DFT results

Crystal, Symmetry, System, Method, Remark, Result, measured
Sr2N, "R-3m, #166", in the unit cell of Ca2N, PBE+D3(BJ), -, density of states within about 0.2 eV of the Fermi level 0.388 states/eV per atom; mean Fermi velocity 3.909 10⁵ m/s, -
Sr2HfNbO6, P4/mmm, -, r2SCAN, -, density of states within about 0.2 eV of the Fermi level 0.235 states/eV per atom, -
PtCdC2, P4/nmm, at 15 GPa, revPBE, -, density of states within about 0.2 eV of the Fermi level 0.070 states/eV per atom, -
TiTaSi2, Pmm2, -, r2SCAN, -, density of states within about 0.2 eV of the Fermi level 0.498 states/eV per atom; mean Fermi velocity 5.390 10⁵ m/s, -
AgInSe2, "R-3m, #166", -, PBEsol, -, density of states within about 0.2 eV of the Fermi level 0.329 states/eV per atom; mean Fermi velocity 4.713 10⁵ m/s; energy relative to the I-42d structure 45.28 meV/atom, -
ZrRuSi, "P-62m, #189", sheared by +2.25% between the [1-100] and [11-20] axes, PBE, -, density of states within about 0.2 eV of the Fermi level 0.442 states/eV per atom, -
GeSiP2Cl2, Pmm2, -, r2SCAN+rVV10, -, density of states within about 0.2 eV of the Fermi level 0.310 states/eV per atom, -
TiTaAl2, "Pmmm, #47", pressure: 3 GPa, WC, -, density of states within about 0.2 eV of the Fermi level 0.636 states/eV per atom, -
PdCd3, "Pm-3m, #221", -, PBE, -, "density of states within about 0.2 eV of the Fermi level 0.319 states/eV per atom; mean Fermi velocity 11.66 10⁵ m/s; Drude plasma energy (mean over directions) 8.072 eV; resistivity times mean free path, ρλ (mean over directions) 9.216 10⁻¹⁶ Ω m²", -
LuNi2B2C, I4/mmm, -, r2SCAN+rVV10, -, density of states within about 0.2 eV of the Fermi level 0.465 states/eV per atom, -
LaIr3Si2, "P6/mmm, #191", -, LDA, -, density of states within about 0.2 eV of the Fermi level 0.314 states/eV per atom, -
ZrTa2NbN4, Cmmm, at 1.5 GPa, PBEsol, -, density of states within about 0.2 eV of the Fermi level 0.383 states/eV per atom, -
PdNiAg2, "Pmmm, #47", "(010) plane strained biaxially by +1.6%, remaining dimensions unchanged", RPBE, -, "density of states within about 0.2 eV of the Fermi level 1.032 states/eV per atom; spin polarisation near the Fermi level -62.30 %; largest spin moment on one atom 0.496 μB; energy relative to the unstrained cell 5.448 meV/atom; mean in-plane stress, positive in tension 3.320 GPa", -
GaN, "P-6m2, #187", -, PBE+D3(BJ), -, density of states within about 0.2 eV of the Fermi level 0.261 states/eV per atom; mean Fermi velocity 4.898 10⁵ m/s; energy relative to the P63mc structure 642.6 meV/atom, -
SrCaRu2O6, Imm2, -, AM05, -, density of states within about 0.2 eV of the Fermi level 0.742 states/eV per atom; spin polarisation near the Fermi level -5.28 %; largest spin moment on one atom 0.652 μB, -
VNbCN, "P3m1, #156", "(0001) plane strained biaxially by +3%, remaining dimensions unchanged", r2SCAN, -, "density of states within about 0.2 eV of the Fermi level 0.592 states/eV per atom; mean Fermi velocity 3.328 10⁵ m/s; energy relative to the unstrained cell 39.20 meV/atom; mean in-plane stress, positive in tension 19.95 GPa", -
HfSi2, "Fm-3m, #225", -, PBEsol, -, density of states within about 0.2 eV of the Fermi level 0.691 states/eV per atom; mean Fermi velocity 4.619 10⁵ m/s; energy relative to the Cmcm structure 865.2 meV/atom, -
HfZrSiGe, "Pm, #6", -, PBEsol, -, density of states within about 0.2 eV of the Fermi level 0.273 states/eV per atom, -
FeSe, F-43m, -, MS2, not the ground state, density of states within about 0.2 eV of the Fermi level 1.311 states/eV per atom; mean Fermi velocity 3.135 10⁵ m/s; spin polarisation near the Fermi level -54.61 %; largest spin moment on one atom 2.789 μB, -
rock salt CrN, -, -, revPBE, not the ground state, density of states within about 0.2 eV of the Fermi level 1.024 states/eV per atom; mean Fermi velocity 2.137 10⁵ m/s; spin polarisation near the Fermi level 75.30 %; shear modulus (Hill average) 113.0 GPa; Young's modulus (Hill average) 285.7 GPa; elastic constant C11 368.3 GPa, "Young's modulus 400 GPa (B1-NaCl); CrN (Fm-3m): C11 540 GPa (film, X-ray diffraction strain analysis of a polycrystalline coating)"
Sb2B3N5, "R3m, #160", "+2% strain along [0001], no Poisson relaxation", PBEsol, -, "density of states within about 0.2 eV of the Fermi level 0.310 states/eV per atom; energy relative to the unstrained cell 3.108 meV/atom; uniaxial stress, positive in tension 4.323 GPa", -
Ti3CrN4, "Pm-3m, #221", -, r2SCAN, -, density of states within about 0.2 eV of the Fermi level 0.392 states/eV per atom; spin polarisation near the Fermi level 0.15 %; largest spin moment on one atom 2.662 μB, -
rock salt InSe, -, -, LDA, -, density of states within about 0.2 eV of the Fermi level 0.490 states/eV per atom; mean Fermi velocity 8.665 10⁵ m/s, -
rutile-type CuF2, "P42/mnm, #136", biaxially strained by -2.4% in the (001) plane, PBEsol, -, "density of states within about 0.2 eV of the Fermi level 0.463 states/eV per atom; spin polarisation near the Fermi level -97.49 %; largest spin moment on one atom 0.729 μB; energy relative to the unstrained cell 3.462 meV/atom; mean in-plane stress, positive in tension -2.157 GPa", "unstrained CuF2 (monoclinic distorted rutile, P21/c): ordered moment 0.75 μB (for Cu, neutron powder diffraction)"
HfTlAlAs2, "P-4m2, #115", -, PBE, -, density of states within about 0.2 eV of the Fermi level 0.712 states/eV per atom, -
TaNbMoP3, R3, +1.6% biaxial strain in the (10-10) plane, PBEsol, -, "density of states within about 0.2 eV of the Fermi level 0.443 states/eV per atom; energy relative to the unstrained cell 9.758 meV/atom; mean in-plane stress, positive in tension 6.646 GPa", -
MoOS, P4/nmm, -, LDA+U, -, density of states within about 0.2 eV of the Fermi level 0.532 states/eV per atom, -
TiCrAlC, "P-3m1, #164", -, PBE, -, density of states within about 0.2 eV of the Fermi level 0.481 states/eV per atom, -
PdNi3In2, "P-6m2, #187", biaxially strained by -1.5% in the (0001) plane, PBE, -, density of states within about 0.2 eV of the Fermi level 0.815 states/eV per atom, -
Ge, -, -, PBE+D3(BJ), -, density of states within about 0.2 eV of the Fermi level 0.020 states/eV per atom; shear modulus (Hill average) 46.23 GPa; Young's modulus (Hill average) 110.5 GPa; elastic constant C11 106.3 GPa; elastic constant C12 37.68 GPa; elastic constant C44 56.43 GPa, "shear modulus 56.4 GPa (isotropic-solid value), Young's modulus 138 GPa, C11 128.9 GPa (single crystal, 300 K), C12 48 GPa (cubic, single crystal, 298 K), C44 66.66 GPa (single crystal, 298 K)"
ScTiCu2, "P4/mmm, #123", biaxially strained by -3.6% in the (001) plane, PBE+D2, -, density of states within about 0.2 eV of the Fermi level 1.303 states/eV per atom; mean Fermi velocity 2.252 10⁵ m/s; largest spin moment on one atom 0.001 μB; energy relative to the unstrained cell 27.02 meV/atom, -
InAuSb2, "P3m1, #156", -, rVV10, -, density of states within about 0.2 eV of the Fermi level 0.596 states/eV per atom; mean Fermi velocity 5.877 10⁵ m/s, -